First-principles data

formula; symmetry; case; functional; remark; result; experiment
Zn5Cd2MgS8; P3m1, trigonal; -; PBEsol; -; long-wavelength refractive index (mean over directions) 2.418; -
Cd3PbS4; I-42m, tetragonal; -; MS1; -; volume 28.1 Å³/atom; -
Pt2Ta5Zr; P-4m2, tetragonal; -; MACE-MPA-0 (machine-learned potential); without LO-TO splitting; top optical phonon 166 cm-1; -
GdSiO; C2/m, monoclinic; +2% uniaxial strain along [11-20], other dimensions held; r²SCANh; -; "largest spin moment on one atom 6.941 μB; energy relative to the unstrained cell 4.556 meV/atom; uniaxial stress, positive in tension 4.038 GPa"; -
NbTaHfC3; P4mm, tetragonal; -; HSE06; -; calculated band gap 0.00 eV; -
Au2Rb5CsBr4; C2/m, monoclinic; -1.5% biaxial strain in the (001) plane, other dimensions held; PBEsol; -; static permittivity 5.5; -
HRhS2; Pmn21, orthorhombic; -; r²SCAN+D3(BJ); -; energy of formation -0.49 eV/atom; -
hexagonal MoP; -; -; SCAN; -; volume 14.3 Å³/atom; volume 14.35 Å³/atom (diffraction)
Sn2BaO3; C2/c, monoclinic; -; SevenNet-l3i5 (machine-learned potential); -; volume 22.3 Å³/atom; -
Ti6O; P-31m; -; r2SCAN; -; lowest optical phonon at the zone centre (negative if imaginary) 154.8 cm⁻¹; -
Zr2Hf4Mg3; P-1, triclinic; at 4 GPa; r²SCAN+SOC; -; volume 21.8 Å³/atom; -
Pd2MgSr; R-3m, rhombohedral; -; r2SCAN; -; "lowest optical phonon at the zone centre (negative if imaginary) 80.78 cm⁻¹; resistivity from phonons at 300 K (in the basal plane) 7.941 μΩ cm; resistivity from phonons at 300 K (along c) 24.74 μΩ cm; electron-phonon coupling constant λ 0.256; electrons' mean free path at 300 K 14.31 nm"; -
K2O; Pnma, orthorhombic; -; r²SCAN+D4; -; calculated smallest direct gap 2.958 eV; -
InZnCuBa; R3m, rhombohedral; on the lattice of BaPtZnIn; r²SCAN+rVV10; -; "density of states within about 0.2 eV of the Fermi level 0.670 states/eV per atom; mean Fermi velocity 4.200 10⁵ m/s"; -
Ca2NI; P63/mmc, hexagonal; +3% biaxial strain in the (10-10) plane; r2SCAN; -; static permittivity 15.6; -
SnNbZr; I4/mmm, tetragonal; -; r²SCAN+D3(BJ)-ATM; -; density of states within about 0.2 eV of the Fermi level 0.520 states/eV per atom; -
Zr3S4Te2; P3m1, trigonal; -; HSE06+D3(BJ); -; energy of formation -1.58 eV/atom; -
RuV2; P-3m1, trigonal; on the lattice of Ta2Ru; r2SCAN; -; "resistivity from phonons at 300 K (in the basal plane) 47.04 μΩ cm; resistivity from phonons at 300 K (along c) 37.42 μΩ cm; electron-phonon coupling constant λ 0.532; electrons' mean free path at 300 K 4.900 nm"; -
RhRuFeGe; F-43m, cubic; -; HSE06; -; "density of states within about 0.2 eV of the Fermi level 0.267 states/eV per atom; spin polarisation near the Fermi level 40.45 %; shear modulus (Hill average) 83.77 GPa; Young's modulus (Hill average) 225.0 GPa; elastic constant C11 310.8 GPa; elastic constant C12 202.0 GPa"; -
ZnSiN2; I-42d, tetragonal; +2% biaxial strain in the (110) plane; mBEEF; -; calculated band gap 3.55 eV; -
Bi4Ba3O9; R32, rhombohedral; -; DD-r²SCANH+SOC; -; calculated band gap 1.94 eV; -
MnNi3Ga2; P-3m1; -1.5% biaxial strain in the (0001) plane; SevenNet-0 (machine-learned potential); -; "energy relative to the unstrained cell 4.932 meV/atom; mean in-plane stress, positive in tension -4.389 GPa"; -
Al3PAsSb; Cm, monoclinic; -; r2SCAN; -; mean electron mass 0.33 m_e; -
SnInRu2; P4/mmm, tetragonal; -; r2SCAN; -; "density of states within about 0.2 eV of the Fermi level 0.369 states/eV per atom; Drude plasma energy (mean over directions) 5.600 eV; Drude plasma energy (in the basal plane) 5.558 eV; Drude plasma energy (along c) 5.683 eV; resistivity times mean free path, ρλ (mean over directions) 12.60 10⁻¹⁶ Ω m²; resistivity times mean free path, ρλ (in the basal plane) 12.76 10⁻¹⁶ Ω m²"; -